Computed values

Compound  Space group  System  Method  Remark  Result  experimental value
Cd2Nb2O7  Fd-3m  -  DFT (PBE)  -  volume 13.2 Å³/atom  volume 12.67 Å³/atom (diffraction)
ordered GaP₀.₂As₀.₈  No. 160  +1.5% equibiaxial strain in (0001)  r2SCAN meta-GGA  -  lattice parameter along the a axis 4.036 Å; c 48.39 Å; density ρ 4.957 g/cm^3; average distance from each atom to its closest neighbor 2.435 Å; min. Ga–1NN distance 2.365 Å; longest center-to-vertex distance in the Ga coordination polyhedron 2.467 Å  -
P₂O₃ (phosphorus trioxide)  No. 227  -  DFT-LDA  -  VRH Poisson's ratio 0.198; v_L (polycrystal) 3.014 km s⁻¹; S-wave velocity of the polycrystalline material 1.850 km s⁻¹; elastic-constant Debye temperature T_D 245.2 K  -
AuGa₈Sb  No. 21  -  PET-OMat-S (machine-learned potential)  -  volume 20.8 Å³/atom  -
chalcopyrite magnesium silicon nitride  No. 122  -2.25% [110] uniaxial strain  DFT (PBE)  -  average lateral strain 0.783 %  -
alpha-silver orthovanadate  -  +3% equibiaxial strain in (001)  DFT (PBEsol)  -  volume 14.4 Å³/atom  unstrained Ag3VO4 (C2/c): volume 14.55 Å³/atom (153 K, diffraction)
B2 nickel monoaluminide  -  at a pressure of 4.5 GPa  DFT (PBEsol)  without LO-TO splitting  highest Γ-point phonon frequency 319 1/cm  -
K₂RuCl₃Br₃  No. 160  +2% equibiaxial strain in (0001)  DFT (PBE)  -  volume 30.7 Å³/atom  -
ordered Ge₀.₅Si₀.₅O₂  No. 14  +2.25% [001] uniaxial strain  DFT (PBEsol)  -  CBM effective mass 0.35 m_e  -
Zn₄InGaO₇  No. 194  +1.2% equibiaxial strain in (0001)  MACE-MPA-0 (machine-learned potential)  -  volume 12.5 Å³/atom  -
2H-gold  -  -  PBE+D3  -  lowest Γ-point phonon frequency excluding acoustic modes (imaginary reported as negative) 33.56 1/cm  -
ordered YTa₀.₅Nb₀.₅O₄  No. 5  -2% equibiaxial strain in (001)  DFT (PBEsol)  -  hole effective mass (harmonic mean over directions) 1.753 m_e; energy relative to the unstrained structure 8.136 meV atom⁻¹; half-trace of the in-plane stress tensor (compression negative) -5.303 GPa  -
Mg3Zn3S5Se  P3m1  -0.75% uniaxial strain along [11-20]  PET-MAD-S 1.6 (machine-learned potential)  -  volume 21.6 Å³/atom  -
PtSe₂ (platinum diselenide)  -  2D sheet  MS2  -  computed band gap 1.51 eV  -
MgZn₅O₆  No. 8  -1.2% [100] uniaxial strain  DFT (PBE)  -  hole effective mass (harmonic mean over directions) 0.594 m_e; energy relative to the unstrained structure 0.806 meV atom⁻¹; stress along the uniaxial loading direction (positive for tension) -1.411 GPa  -
NaLaRu₂O₆  No. 38  +1% equibiaxial strain in (001)  DFT (PBE)  -  longest center-to-vertex distance in the O coordination polyhedron 2.079 Å; (001) out-of-plane strain -0.983 %  -
ordered In₀.₅Ga₀.₅N  No. 160  -  DFT (PBE)  -  density ρ 6.332 g/cm^3; average distance from each atom to its closest neighbor 2.018 Å; lattice parameter along the a axis 3.396 Å; c 16.75 Å; ⟨d⟩ from the N site to its 4 NNs 2.086 Å  -
Cs₂CuNbSe₄  No. 70  at a pressure of 1.5 GPa  DFT (PBEsol)  -  longest center-to-vertex distance in the Se coordination polyhedron 2.406 Å; relative volume change -7.417 %  -
Mn₃Fe₃Sn₂  No. 99  -  DFT (PBE)  -  net magnetic moment μ 1.69 μB/atom  -
GeSi₂N₄  No. 6  (001) in-plane biaxial strain of +3%, no out-of-plane cell relaxation  GFN1-xTB (tight binding)  -  hole effective mass (harmonic mean over directions) 2.038 m_e; energy relative to the unstrained structure 25.13 meV atom⁻¹; half-trace of the in-plane stress tensor (compression negative) 10.68 GPa  -
Sr2CuTeO6  Fm-3m  -  MACE-MPA-0 (machine-learned potential)  -  lowest Γ-point phonon frequency excluding acoustic modes (imaginary reported as negative) -133.3 1/cm  -
NbW6  Fmmm  -  LAK  doubtful: the k-mesh, or the interpolation on it, may be too coarse  density of states N(E) averaged over approximately E_F ± 0.2 eV 0.347 states/eV per atom  -
GeSe  -  sheet  DFT (PBE)  -  average in-plane Young's modulus of the sheet 30.84 N/m  -
NaCl-type calcium selenide  -  -  PBE+D3  -  volume 26.1 Å³/atom  -